Computed values

In the lab, YNiBi (F-43m) shows a = 6.41 Å (half-Heusler (MgAgAs type), single crystal, X-ray diffraction). GGA-PBEsol gives half-Heusler YNiBi an a-axis length of 6.390 angstrom, a density of 9.078 g/cm^3, an average nearest-neighbor distance of 2.767 angstrom, a shortest Ni–neighbor distance in the first coordination shell of 2.767 angstrom and a longest Ni–neighbour distance in the first coordination sphere of 2.767 angstrom.
r²SCAN gives Sr2ZnO2Br2 [C2/m, #12] (-1% biaxial strain in the (100) plane) an a-axis length of 11.54 angstrom, a b lattice parameter of 3.976 angstrom, a unit-cell parameter c of 7.785 angstrom, a density of 4.729 g/cm^3, an average nearest-neighbor distance of 2.356 angstrom and a shortest O–neighbor distance in the first coordination shell of 1.794 angstrom.
r²SCAN gives Mg2BeHgZn2Te6 [C2, #5] an a-axis length of 6.220 angstrom, a b lattice parameter of 18.68 angstrom, a unit-cell parameter c of 6.227 angstrom, a density of 5.299 g/cm^3, an average nearest-neighbor distance of 2.619 angstrom and an interaxial angle β in the conventional cell of 90.10 °.
HSE gives In4AlPAs4 [Imm2, #44] (at 1.5 GPa) an a-axis length of 4.194 angstrom, a b lattice parameter of 4.194 angstrom, a unit-cell parameter c of 29.70 angstrom, a density of 5.194 g/cm^3, an average nearest-neighbor distance of 2.550 angstrom and a shortest In–neighbor distance in the first coordination shell of 2.549 angstrom.
r²SCAN predicts that K2Zn2PAs [P-6m2, #187] has an a-axis length of 4.138 angstrom, a unit-cell parameter c of 10.20 angstrom, a density of 3.457 g/cm^3 and an average nearest-neighbor distance of 2.750 angstrom.
r²SCAN predicts that intermetallic V5Mo [C2/m, #12] has an a-axis length of 9.022 angstrom, a b lattice parameter of 4.254 angstrom, a unit-cell parameter c of 5.214 angstrom, a density of 7.121 g/cm^3, an average nearest-neighbor distance of 2.574 angstrom and an interaxial angle β in the conventional cell of 125.2 °.
r²SCAN gives calcium tin telluride (CaSnTe2) [P4/mmm, #123] (-1.5% biaxial strain in the (001) plane) an a-axis length of 4.451 angstrom, a unit-cell parameter c of 6.404 angstrom, a density of 5.418 g/cm^3, an average nearest-neighbor distance of 3.148 angstrom, a shortest Ca–neighbor distance in the first coordination shell of 3.148 angstrom and a longest Ca–neighbour distance in the first coordination sphere of 3.202 angstrom.
r²SCAN predicts that Ba2IrCu [R3m] (at 2 GPa) has an a-axis length of 4.330 angstrom, a unit-cell parameter c of 24.01 angstrom, a density of 6.778 g/cm^3, an average nearest-neighbor distance of 2.854 angstrom, a shortest Ba–neighbor distance in the first coordination shell of 3.207 angstrom and a longest Ba–neighbour distance in the first coordination sphere of 3.211 angstrom.
r²SCAN predicts that cesium lithium arsenide (CsLi2As) [R-3m, #166] has an a-axis length of 4.477 angstrom, a unit-cell parameter c of 18.84 angstrom, a density of 3.377 g/cm^3 and an average nearest-neighbor distance of 2.789 angstrom.
r²SCAN gives Al2SiTe [I-42d] an a-axis length of 5.954 angstrom, a unit-cell parameter c of 11.91 angstrom, a density of 3.299 g/cm^3 and an average nearest-neighbor distance of 2.509 angstrom.
r²SCAN gives intermetallic ScZrRuFe [F-43m, #216] an a-axis length of 6.359 angstrom, a density of 7.572 g/cm^3, an average nearest-neighbor distance of 2.753 angstrom, a shortest Sc–neighbor distance in the first coordination shell of 2.753 angstrom and a longest Sc–neighbour distance in the first coordination sphere of 2.753 angstrom.
When ZnSiP2 (I-42d) is measured, a = 5.4, c = 10.441 Å (chalcopyrite, 298 K) and the density is 3.39 g/cm³ (X-ray). r²SCAN predicts that chalcopyrite-type zinc silicon phosphide has an a-axis length of 5.377 angstrom, a unit-cell parameter c of 10.47 angstrom, a density of 3.411 g/cm^3, an average nearest-neighbor distance of 2.283 angstrom and an average nearest-neighbor distance around P (CN = 4) of 2.309 angstrom.